Simulation summary

formula  symmetry  theory  remark  heat of formation [eV/atom]  measured
Pb<sub>2</sub>RuTaO<sub>6</sub> (lead ruthenium tantalum oxide)  No. 123  DFT-PBEsol  -  -1.70  -
Nb7Pt  R-3m  hybrid DFT (HSE06)  doubtful: it includes the strain energy of another functional's geometry  -0.25  -
ScAgHfS<sub>4</sub> (scandium silver hafnium sulfide)  No. 74  DFT (r2SCAN)  -  -1.64  -
CaScSeS  No. 160  RPA@r2SCAN  -  -2.09  -
RbVBr<sub>3</sub> (rubidium vanadium bromide)  No. 194  DFT-PBEsol  -  -1.32  -
intermetallic V<sub>2</sub>Mn<sub>3</sub>Co  No. 166  DFT (r2SCAN)  doubtful: a missing or small moment may come from starting with too little spin, or none  0.15  -
ordered CaZn<sub>3</sub>Si<sub>0.5</sub>Ge<sub>0.5</sub>  No. 38  DFT (r2SCAN)  -  -0.37  -
MnPt3Ni4  P4/mmm  DFT (LDA)  not the ground state; doubtful: the cell isn't fully relaxed  -0.02  -
intermetallic Nb<sub>8</sub>Ta  No. 139  MACE-MPA-0 (machine-learned potential)  -  0.00  -
3C-SiC  No. 216  WC  -  -0.26  formation enthalpy = -73.19 kJ/mol (298.15 K)
Cu<sub>2</sub>CdPbS<sub>3</sub>Te  No. 8  DFT (r2SCAN)  -  -0.37  -
RbN3  R-3m  RPA@r2SCAN  doubtful: it includes the strain energy of another functional's geometry  0.01  RbN3 (I4/mcm): formation enthalpy = -0.000751 eV/atom